- La4Te3SeS3 (space group C2), fixed Y4Te3SeS3 cell: r²SCAN mean distance to the nearest neighbour 2.799 Å, mean distance from the La site to its 7 nearest neighbours 2.979 Å
- sodium yttrium sulfide (space group R3m): PET-OMat-S (machine-learned potential) volume 23.5 Å³/atom; vs measured: NaYS2 (R-3m): volume = 22.49 Å³/atom (302 K, diffraction)
- Rh2Zn4GeSi (space group P-6m2): r²SCAN calculated band gap 0.00 eV
- Sr2YScAg2Se6 (space group Cm): PBEsol energy of formation -1.46 eV/atom
- CaMgAgAuZn (space group C2221): HSE06 density of states within about 0.4 eV of the Fermi level 0.385 states/eV per atom, highest zone-centre vibration of the computed cell 239.7 cm⁻¹, energy of mixing from CaMgAu2Zn and CaMgAg2Zn in the I-4m2 structure -2.339 meV/atom
- D022 niobium trialuminide, -1.5% axial strain along [100] at fixed cross-section: HSE06 density of states within about 0.2 eV of the Fermi level 0.112 states/eV per atom, energy relative to the unstrained cell 3.021 meV/atom, uniaxial stress, positive in tension -4.175 GPa
- Zr2PtIrSi2 (space group Pmn21): PBEsol density of states within about 0.4 eV of the Fermi level 0.487 states/eV per atom, shear modulus (Hill average) 116.2 GPa, Young's modulus (Hill average) 294.5 GPa, Poisson's ratio (Hill average) 0.267, longitudinal speed of sound in a polycrystal 5.793 km/s, transverse speed of sound in a polycrystal 3.268 km/s
- SrSnWO6 (space group P312): PET-OMat-S (machine-learned potential) volume 15.1 Å³/atom
- Nb3B2 (space group P4/mbm), fixed V3B2 cell: AM05 density of states within about 0.2 eV of the Fermi level 0.222 states/eV per atom
- Cd2MgSe2Te (space group Immm): r2SCAN+rVV10 volume 23.6 Å³/atom
- LuScV2O8 (space group I-4m2): r²SCAN hole mass (harmonic mean over directions) 5.302 m_e
- MgZr2Ti (space group P4/mmm): WC density of states within about 0.2 eV of the Fermi level 0.946 states/eV per atom